Simulation summary

We ran HSE06 fit to orders on V2Si2O7 (space group P-1) (transition: Néel) and found that its Néel temperature in the mean-field approximation from a fit to HSE06 energies of magnetic configurations is 44 K and its Curie-Weiss temperature from HSE06 energy mapping is -14 K.
When NiWO4 (P2/c) is measured, the Curie-Weiss temperature is -85 K (along b, by magnetic susceptibility, on a single crystal). When monoclinic nickel tungstate (transition: Néel) is calculated with HSE06 fit to orders, the Néel temperature in the mean-field approximation from a fit to HSE06 energies of magnetic configurations is 43 K, the Curie-Weiss temperature from HSE06 energy mapping is -18 K, the magnon bandwidth W from a fit to HSE06 energies of magnetic configurations is 16 meV and the spin-wave velocity (HSE06, total-energy mapping) is 6.07 km/s.
When strontium cobalt vanadate (space group I4_1cd) (transition: Néel) is calculated with HSE06 fit to orders, the Néel temperature in the mean-field approximation from a fit to HSE06 energies of magnetic configurations is 54 K and the Curie-Weiss temperature from HSE06 energy mapping is -43 K.
When Li2CrO3 (space group C2/c) (transition: Néel) is calculated with HSE06 fit to orders, the Néel temperature in the mean-field approximation from a fit to HSE06 energies of magnetic configurations is 78 K, the Curie-Weiss temperature from HSE06 energy mapping is 65 K, the magnon bandwidth W from a fit to HSE06 energies of magnetic configurations is 39 meV and the spin-wave velocity (HSE06, total-energy mapping) is 2.2 km/s.
Experiment gives FeTiO3 (ilmenite, R-3) a Curie-Weiss temperature of 17 K. When iron(II) titanate (space group P-1) (transition: Néel) is calculated with HSE06 fit to orders, the Néel temperature in the mean-field approximation from a fit to HSE06 energies of magnetic configurations is 82 K, the Curie-Weiss temperature from HSE06 energy mapping is 49 K, the magnon bandwidth W from a fit to HSE06 energies of magnetic configurations is 19 meV and the spin-wave velocity (HSE06, total-energy mapping) is 1.6 km/s.
When Ruddlesden–Popper Ca3Mn2O7 (space group Cmc2_1) (transition: Néel) is calculated with HSE06 fit to orders, the Néel temperature in the mean-field approximation from a fit to HSE06 energies of magnetic configurations is 102 K, the Curie-Weiss temperature from HSE06 energy mapping is -151 K, the magnon bandwidth W from a fit to HSE06 energies of magnetic configurations is 20 meV and the spin-wave velocity (HSE06, total-energy mapping) is 7.3 km/s.
When NdCu3Fe4O12 (space group Im-3) (transition: Néel) is calculated with HSE06 fit to orders, the Néel temperature in the mean-field approximation from a fit to HSE06 energies of magnetic configurations is 658 K, the Curie-Weiss temperature from HSE06 energy mapping is -724 K, the magnon bandwidth W from a fit to HSE06 energies of magnetic configurations is 68 meV and the spin-wave velocity (HSE06, total-energy mapping) is 21.6 km/s.
When MnTiO3 (I, R-3) is measured, the Curie-Weiss temperature is -219 K (magnetic susceptibility). When MnTiO3 (space group Pnma) (transition: Néel) is calculated with HSE06 fit to orders, the Néel temperature in the mean-field approximation from a fit to HSE06 energies of magnetic configurations is 59 K and the Curie-Weiss temperature from HSE06 energy mapping is -125 K.